DFT-LDA run on KBaHgSb (F-43m) finished: theoretical band-gap energy = 0.70 eV
DFT (PBEsol) run on Ag2GeSn (P4/mmm) finished: theoretical band-gap energy = 0.00 eV
hybrid DFT (HSE06) run on CaCd2Sb2 (P-3m1) finished: theoretical band-gap energy = 0.76 eV
vdW-DF-cx run on Co2RhNi3Mg6 (Immm) finished: theoretical band-gap energy = 0.00 eV
TASK run on Li2CdSiSe2STe (Cm) finished: theoretical band-gap energy = 2.88 eV
hybrid DFT (HSE06) run on W3SSe5 (P3m1) finished: theoretical band-gap energy = 0.00 eV
HSE12s run on Mg7S2Se3Te2 (R3m) finished: theoretical band-gap energy = 2.26 eV
hybrid DFT (HSE06) run on Co3CuAl2 (P4mm), (001) plane strained biaxially by +3%, remaining dimensions unchanged finished: theoretical band-gap energy = 0.00 eV
hybrid DFT (HSE06) run on Mg2Si (magnesium silicide) (Fm-3m) finished: theoretical band-gap energy = 0.57 eV [experiment: band gap 0.77 eV (extrapolated to 0 K)]
hybrid DFT (HSE06) run on Li2InGaS3Se (P1) finished: theoretical band-gap energy = 3.44 eV
HSEsol run on TaW2Cr (Imm2) finished: theoretical band-gap energy = 0.00 eV
hybrid DFT (HSE06) run on K2Sb2STe2Se (P1) finished: theoretical band-gap energy = 1.65 eV